First-principles data

Task: estimate the r²SCAN+D3(BJ) result for TlGaSSe (P3m1, No. 156).
Answer: min. optical phonon freq. at Γ (imag. as negative) 46.83 1/cm

Task: estimate the GGA-PBEsol result for Co3Ni3Ge2Si4 (Pm) (at 16 GPa) (remark: doubtful: the average over energy may be far from the value at the Fermi level itself, and can even change the other way).
Answer: DOS within ~0.4 eV of E$_F$ 0.464 states/eV per atom

Q: What does PET-MAD-S 1.6 (machine-learned potential) give for Ga$_6$BAs$_7$ (R3m, No. 160)?
A: The E$_{form}$ is -0.3 eV atom⁻¹.

Task: estimate the r²SCAN result for ZnBiAsO$_5$ (P$\bar{1}$, No. 2) (remark: doubtful).
Answer: hole effective mass m$_h$* harmonically averaged over directions 2.352 m_0

Q: What does HSE give for Hf3Zr3PtSb2 (P-62m)?
A: The DOS within ~0.2 eV of E$_F$ is 0.442 states/eV per atom.

Task: estimate the rVV10 result for C$_{10}$H$_4$N$_2$S$_2$ (P2$_1$/c, No. 14) (+2% (010) biaxial strain).
Answer: m$_e$* 2.37 m_0

Task: estimate the HSE result for Li$_3$CuBr$_6$ (R3, No. 146).
Answer: E$_{form}$ -1.1 eV atom⁻¹

Q: What does HSE give for Ag$_2$GeS$_2$Te (Imm2, No. 44) ([001], [100] shear strain component = +1.5%)?
A: The calculated direct band gap is 1.053 eV, the energy difference ΔE with respect to the unstrained lattice is 0.351 meV atom⁻¹ and the shear stress is 0.291 GPa.

Task: estimate the GGA-PBEsol result for Y3NiIn5 (P-62m).
Answer: elastic stiffness c33 115.6 GPa, elastic stiffness c44 67.53 GPa, ν (Hill average) 0.239, v$_L$ (polycrystal) 4.401 km s⁻¹, aggregate shear-wave velocity V$_S$ 2.576 km s⁻¹ and Debye temperature from elastic wave velocities 300.2 K

Task: estimate the GGA-PBEsol result for CdGa$_2$SnAs$_4$ (I$\bar{4}$2m, No. 121).
Answer: shear modulus (VRH average) 31.07 GPa, Hill Young's modulus E$_H$ 79.89 GPa, elastic stiffness c11 89.75 GPa, elastic stiffness c12 48.21 GPa, elastic stiffness c13 48.26 GPa and elastic stiffness c33 90.70 GPa

Task: estimate the r²SCAN-L result for Co5Ni3 (I-4m2).
Answer: calculated E$_g$ 0.0 eV

Q: What does r²SCAN give for VMnFeGa (F$\bar{4}$3m, No. 216) (+3.6% strain along the [111] axis, no transverse cell relaxation) (remark: doubtful)?
A: The total magnetic moment per atom is 1.1 Bohr magnetons per atom.
In experiments on unstrained VMnFeGa (alloy, disordered L2_1-type Heusler, Fe/Mn mixed 50:50, Fm-3m), the saturation moment per atom is 0.23 μB (5 K, isothermal magnetization).

Q: What does r²SCAN give for hexagonal CsMgCl$_3$?
A: The calculated E$_g$ is 6.1 eV.
In the lab, it shows a band gap of 8.5 eV.

Q: What does TPSS give for Nb$_2$RuIrO$_8$ (Imm2, No. 44) (+1% (001) biaxial strain)?
A: The DOS within ~0.4 eV of E$_F$ is 0.244 states/eV per atom, the electron spin polarization in an energy window around E$_F$ is -30.74 % and the highest spin magnetic moment among all atomic sites is 0.633 μ_B.

Q: What does r²SCAN give for Y3Cu2Pd2Ga4 (Cm) (+1.5% biaxial strain in the (001) plane)?
A: The longest Pd bond length in the first coordination shell is 3.112 Å and the ε$_⊥$ (normal to the (001) plane) is -1.815 %.

Q: What does r²SCAN give for Ti$_4$FeZn (P4/mmm, No. 123) (remark: doubtful: it includes the strain energy of another functional's geometry)?
A: The E$_{form}$ is -0.1 eV atom⁻¹.

Task: estimate the WC result for Co2Pb5 (R-3m) (on the lattice of Pt2Pb5).
Answer: DOS within ~0.2 eV of E$_F$ 0.978 states/eV per atom

Q: What does GGA-PBEsol give for Cd$_4$ZnSe$_5$ (I$\bar{4}$, No. 82)?
A: The V/N is 27 Å³ per atom.

Task: estimate the GLLB-SC result for chalcopyrite AgGaTe$_2$.
Answer: m$_e$* 0.06 m_0

Task: estimate the r²SCAN+rVV10 result for Ge$_2$BiSb$_3$Te$_8$ (Pm, No. 6).
Answer: E$_{form}$ -0.1 eV atom⁻¹

Q: What does r²SCANh give for Al$_4$SiO$_4$ (Cmc2$_1$, No. 36)?
A: The calculated E$_g$ is 3.9 eV.

Q: What does r²SCAN give for TaRu$_2$Al$_5$ (I4/mmm, No. 139)?
A: The elastic stiffness c33 is 216.3 GPa, the elastic stiffness c44 is 100.3 GPa, the ν (Hill average) is 0.250, the v$_L$ (polycrystal) is 6.194 km s⁻¹, the aggregate shear-wave velocity V$_S$ is 3.577 km s⁻¹ and the Debye temperature from elastic wave velocities is 481.4 K.

Task: estimate the PBEsol+DMFT result for Mn$_2$GeCl$_6$ (C2/m, No. 12) (lattice fixed to that of Mn$_2$GeBr$_6$).
Answer: maximum long-time d-shell magnetic moment in the paramagnetic phase 4.886 μ_B and max. instantaneous d moment 4.897 μ_B

Task: estimate the r²SCAN result for CrB-type NbB (Cmcm) (+1% biaxial strain in the (010) plane).
Answer: lattice parameter along the a axis 3.329 Å, b 8.704 Å, unit-cell parameter c 3.198 Å, D$_{calc}$ 7.434 g/cm3, average nearest-neighbour interatomic distance 2.164 Å and distance from niobium to the closest atom in its first coordination shell 2.427 Å
Measurements on NbB (Cmcm) find a = 3.297, b = 8.722, c = 3.165 Å (on the paper's own axes). Measurements on unstrained NbB (Cmcm) find a density of 7.5 g/cm³.

Task: estimate the GGA-PBEsol result for In$_5$SiS$_4$ (I4/m, No. 87).
Answer: V/N 21 Å³ per atom

Task: estimate the r²SCAN result for NaVO$_2$ (P2/c, No. 13).
Answer: total magnetic moment per atom 0.0 Bohr magnetons per atom

Q: What does r²SCAN give for Ag$_3$PSe$_4$ (Pmn2$_1$, No. 31) (+1.6% (100) biaxial strain, out-of-plane dimension fixed)?
A: The calculated E$_g$ is 0.8 eV.

Task: estimate the r²SCAN+D3(BJ) result for XeCl$_2$ (I4/mmm, No. 139) (remark: doubtful: two programs disagree under rVV10).
Answer: calculated direct band gap 3.139 eV

Q: What does r²SCAN+rVV10 give for K$_2$LiScBr$_6$ (P4/mbm, No. 127) (remark: doubtful: it includes the strain energy of another functional's geometry)?
A: The energy relative to the ordered I4/m structure is 53.19 meV atom⁻¹.

Task: estimate the HSE result for BaLaNiSbO$_6$ (Cm, No. 8) (under 4 GPa pressure).
Answer: total magnetic moment per atom 0.2 Bohr magnetons per atom

Q: What does GGA-PBEsol give for Pb$_3$SnSe$_4$ (I$\bar{4}$2m, No. 121)?
A: The calculated E$_g$ is 0.0 eV.

Task: estimate the r²SCAN result for K2NiF4-type Ba$_2$ZrO$_4$ ([001], [100] shear strain component = +1.5%) (remark: doubtful).
Answer: m$_e$* 0.56 m_0